Computed values

PBEsol predicts that the Ti-Ta-Ru compound Ti2TaRu3 (#123) has a G_Hill of 101.2 GPa, a Young's modulus (Voigt–Reuss–Hill average) of 266.8 GPa, an elastic constant C11 of 394.6 GPa, an elastic constant C12 of 146.6 GPa, an elastic constant C13 of 183.0 GPa and an elastic constant C33 of 389.7 GPa. PET-OMAD-S (machine-learned potential) predicts that Cd2TeS (#8) has a G_Hill of 14.44 GPa, a Young's modulus (Voigt–Reuss–Hill average) of 39.35 GPa, a largest normal-mode wavenumber at the simulation cell's Brillouin-zone center of 256.4 cm-1, a CdS–CdTe mixing energy (P63mc endmembers as reference) of 37.77 meV per atom, a νH of 0.363 and a longitudinal wave speed cL in a polycrystal of 3.500 km s⁻¹. PBEsol gives MgZnO2 (magnesium zinc oxide) (#156) (+2% (0001) biaxial strain) a G_Hill of 39.85 GPa, a Young's modulus (Voigt–Reuss–Hill average) of 107.5 GPa, an elastic constant C11 of 191.4 GPa, an elastic constant C12 of 106.0 GPa and an elastic constant C13 of 98.12 GPa. LDA predicts that CdZrO3 (cadmium zirconium oxide) (#148) has a G_Hill of 48.55 GPa, a Young's modulus (Voigt–Reuss–Hill average) of 132.5 GPa, an elastic constant C11 of 291.1 GPa, an elastic constant C12 of 176.0 GPa and an elastic constant C13 of 108.6 GPa. PBEsol predicts that cubic BAs (#216) (P = 2.5 GPa) has a G_Hill of 132.3 GPa, a Young's modulus (Voigt–Reuss–Hill average) of 307.0 GPa, an elastic constant C11 of 290.0 GPa, an elastic constant C12 of 80.77 GPa and an elastic constant C44 of 154.8 GPa. Experiment gives BAs (F-43m) at ambient pressure a C11 of 291 GPa (single crystal, 295 K, picosecond interferometry). Experiment gives BAs (cubic, F-43m) at ambient pressure a Young's modulus of 388 GPa (single crystal) and a C12 of 79.5 GPa (single crystal, 298 K). Experiment gives BAs (zinc blende, F-43m) at ambient pressure a C44 of 149 GPa (single crystal, 300 K, picosecond ultrasonics with literature bulk modulus). Experiment gives BAs (zincblende, F-43m) at ambient pressure a shear modulus of 128 GPa (single crystal, averaged). PET-OMAD-S (machine-learned potential) gives the Li-Ir-In compound LiIrIn2 (#225) a G_Hill of 37.86 GPa, a Young's modulus (Voigt–Reuss–Hill average) of 101.9 GPa, an elastic constant C11 of 129.1 GPa, an elastic constant C12 of 100.1 GPa, an elastic constant C44 of 70.37 GPa and a νH of 0.345. PBEsol predicts that CaGaGeH (P3m1) has a G_Hill of 43.18 GPa, a Young's modulus (Voigt–Reuss–Hill average) of 103.2 GPa, an elastic constant C11 of 151.2 GPa, an elastic constant C12 of 41.92 GPa and an elastic constant C13 of 22.57 GPa. PBEsol predicts that ScInN2 (scandium indium nitride) (#160) has a G_Hill of 45.89 GPa, a Young's modulus (Voigt–Reuss–Hill average) of 124.3 GPa, an elastic constant C11 of 230.7 GPa, an elastic constant C12 of 114.2 GPa and an elastic constant C13 of 90.57 GPa.